nickel subsulfide (space group No. 155), -2.4% [11-20] uniaxial strain by WC => calculated band gap 0.00 eV [experimental value: unstrained Ni3S2 (R32): band gap 0 eV (a metal, no gap)]
MnCo<sub>2</sub> (space group No. 164), at p = 5 GPa by MEAM (force field) => lowest optical phonon at the zone centre (negative if imaginary) 111.7 cm⁻¹
rock-salt lutetium bismuthide by r2SCAN meta-GGA => density of states within about 0.2 eV of the Fermi level 0.112 states/eV per atom
As3Sb (space group Pm) by DFT (PBEsol) => mean distance from the As site to its 6 nearest neighbours 2.880 Å
ordered AlSe<sub>0.5</sub>S<sub>0.5</sub> (space group No. 187) by HSE06@PBE => calculated band gap 1.95 eV
zirconium silicon selenide (space group No. 129), lattice parameters set to ZrSiS values by DFT (PBEsol) => shear modulus (Hill average) 110.1 GPa, Young's modulus (Hill average) 273.4 GPa, elastic constant C11 296.4 GPa, elastic constant C12 118.3 GPa, elastic constant C13 116.9 GPa, elastic constant C33 291.4 GPa
Co<sub>3</sub>Pd<sub>3</sub>In<sub>2</sub>Bi<sub>2</sub> (space group No. 25), (010)-plane biaxial strain: +2% by DFT (PBEsol) => net magnetic moment 0.28 μB per atom
zinc-blende silicon carbide by DFT (PBE) => bulk modulus 212 GPa [experimental value: bulk modulus 220 GPa (β)]
GST124, sheet, biaxially strained in plane by +3% by r2SCAN meta-GGA (remark: doubtful) => electron affinity 4.63 eV
scandium oxide (space group No. 164) by HSE06 hybrid DFT => calculated band gap 5.16 eV [experimental value: Sc2O3 (cubic, Ia-3): band gap 6.0 eV]
ordered Mg<sub>0.5</sub>Zn<sub>0.5</sub>O (space group No. 46), +2.25% [010] uniaxial strain by vdW-DF-C09 => volume 12.1 Å³ per atom
Mo<sub>3</sub>SnS<sub>4</sub>Se<sub>4</sub> (space group No. 25), (010)-plane biaxial strain: -1.5% by PBE+D3(BJ) => longest distance from Se to its first shell of neighbours 2.707 Å, strain normal to the (010) plane 0.984 %
Sc2GaAlN4 (space group P4/mmm) by PET-OMat-S+D3(BJ) (machine-learned potential) => formation energy -1.34 eV per atom
ordered PdSi<sub>0.25</sub>Ge<sub>0.75</sub> (space group No. 6), at p = 5 GPa by DFT-LDA => volume 14.8 Å³ per atom
demicheleite-(Br) (bismuth sulfobromide), (100)-plane biaxial strain: -3% by PBE+D3 => hole mass (harmonic mean over directions) 1.727 m_e, energy relative to the unstrained cell 10.92 meV/atom, mean in-plane stress, positive in tension -2.267 GPa
barium zinc tungstate (space group No. 225) by DFT (PBEsol) => static dielectric constant 29.8 [experimental value: static permittivity 28.1 (ceramic, at 8 GHz, sintered at 1340 C)]
magnesium selenide (space group No. 186) by PBEsol+D3(BJ) => volume 25.9 Å³ per atom
rock-salt lithium chloride (space group No. 225) by GW (G0W0 from LDA) => calculated band gap 8.86 eV [experimental value: band gap 9.4 eV (rock salt, mostly low-temperature values)]
Ti<sub>2</sub>N<sub>2</sub>O (space group No. 36) by SevenNet-0 (machine-learned potential) => bulk modulus 43 GPa
Ag<sub>2</sub>SnCSiO<sub>7</sub> (space group No. 11) by DFT (PBEsol) => formation energy -1.47 eV per atom
rutile titanium dioxide (space group No. 136), (001)-plane biaxial strain: +0.75% by GFN1-xTB (tight binding) => volume 9.4 Å³ per atom [experimental value: unstrained TiO2 (P42/mnm): volume 10.39 Å³/atom (300 K, diffraction)]
cubic perovskite lead hafnate by PBEsol+U => calculated band gap 2.31 eV [experimental value: PbHfO3 (perovskite, Pbam): band gap 3.4 eV (optical measurement)]
LiMgGa<sub>2</sub> (space group No. 10) by SCAN => calculated band gap 0.00 eV
ordered GeS<sub>0.75</sub>Se<sub>1.25</sub> (space group No. 5), (001)-plane biaxial strain: -2% by SevenNet-l3i5 (machine-learned potential) => volume 27.0 Å³ per atom